Computed values

1. zinc blende ZnS [F-43m, no. 216]: r2SCAN meta-GGA calculated lowest direct bandgap 2.70 eV [measured: band gap = 3.68 eV (zincblende, 300 K)]
2. Pb7Tl2Na2Cs4 [C2, no. 5]: HSE06 hybrid DFT calculated lowest direct bandgap 1.27 eV
3. PbHgF6 [R-3]: HSE06 hybrid DFT calculated lowest direct bandgap 3.09 eV
4. strontium manganite [R-3m, no. 166]: r²SCAN+U calculated lowest direct bandgap 2.49 eV [measured: SrMnO3 (4H hexagonal perovskite, P63/mmc): band gap = 2.5 eV (film, UV-Vis transmission)]
5. antiperovskite K3OCl: DFT (PBE) calculated lowest direct bandgap 0.99 eV
6. calcium ferrite-type strontium indate: r²SCANh calculated lowest direct bandgap 3.50 eV, volumetric mass density 6.87 g/cm3, energy above the convex hull of competing phases -64 meV atom⁻¹ [measured: optical gap = 3.8 eV (from a Tauc plot, at an unstated temperature, by diffuse reflectance, on a powder)]
7. HgMgBr2 [P-3m1, no. 164]: HSE06 hybrid DFT calculated lowest direct bandgap 3.22 eV
8. FeCsS2 [I-4m2, no. 119]: DFT (PBE) calculated lowest direct bandgap 0.51 eV
9. Hf2Br6Cl [C2/m, no. 12]: HSE06 hybrid DFT calculated lowest direct bandgap 1.30 eV
10. gadolinium oxyhydroxide [P-421m, no. 113]: r2SCAN meta-GGA calculated lowest direct bandgap 4.88 eV
11. Bi2CoHfO6 [P21/c]: r2SCAN meta-GGA calculated lowest direct bandgap 1.56 eV
12. copper aluminum disulfide [P3m1, no. 156]: HSE06 hybrid DFT calculated lowest direct bandgap 2.79 eV [measured: CuAlS2 (I-42d): band gap = 3.5 eV (optical absorption and thermoreflectance)]
13. I-AuBr [I41/amd]: HSE06 hybrid DFT calculated lowest direct bandgap 2.62 eV
14. Ta2Hf4O13 [C2, no. 5]: HSE06 hybrid DFT calculated lowest direct bandgap 5.16 eV, volumetric mass density 10.65 g/cm3, energy above the convex hull of competing phases 27 meV atom⁻¹
15. FLiBe [I-42m, no. 121]: r²SCANh calculated lowest direct bandgap 10.10 eV, volumetric mass density 2.35 g/cm3, energy above the convex hull of competing phases 65 meV atom⁻¹
16. copper tungstate [P-1, no. 2]: DFT (PBE) calculated lowest direct bandgap 0.79 eV
17. Cs2ThI6 [Fm-3m]: HSE06 hybrid DFT calculated lowest direct bandgap 3.83 eV
18. AuNa3Se2 [R-3c, no. 167]: HSE06 hybrid DFT calculated lowest direct bandgap 3.61 eV
19. PbMg(TeO3)2 [R-3]: HSE06 hybrid DFT calculated lowest direct bandgap 3.16 eV
20. V2F5 [C2/c, no. 15]: r2SCAN meta-GGA calculated lowest direct bandgap 0.31 eV
21. HgCuSBr [Pmma, no. 51]: HSE06+D3 calculated lowest direct bandgap 2.13 eV, volumetric mass density 6.70 g/cm3, energy above the convex hull of competing phases -4 meV atom⁻¹ [measured: HgCuSBr (orthorhombic): density = 6.58 g/cm³ (295 K, calculated from X-ray cell)]
22. MnF4 [I41/a]: HSE06 hybrid DFT calculated lowest direct bandgap 4.36 eV, volumetric mass density 3.28 g/cm3
23. AgLi2F6 [P21/c, no. 14]: r2SCAN meta-GGA calculated lowest direct bandgap 0.59 eV
24. AlIn2LiCl6 [Imm2, no. 44]: HSE06 hybrid DFT calculated lowest direct bandgap 3.48 eV
25. Bi2OSe2 [P21/c, no. 14]: HSE06 hybrid DFT calculated lowest direct bandgap 1.67 eV
26. ZnTl4Te3 [Iba2, no. 45]: HSE06 hybrid DFT calculated lowest direct bandgap 0.92 eV
27. ThGeF8 [Pm]: r²SCAN+rVV10 calculated lowest direct bandgap 6.14 eV
28. rubidium auride [Fm-3m, no. 225]: HSE06 hybrid DFT calculated lowest direct bandgap 2.64 eV
29. Li3Al2(PO4)3 [C2]: HSE06 hybrid DFT calculated lowest direct bandgap 6.78 eV
30. Bi2AgKSe4 [Imma, no. 74]: r2SCAN meta-GGA calculated lowest direct bandgap 1.23 eV
31. Fe4Cs6O9 [R-3, no. 148]: r²SCAN+rVV10 calculated lowest direct bandgap 2.52 eV
32. VRbN2 [I-42d, no. 122]: DFT (PBE) calculated lowest direct bandgap 0.69 eV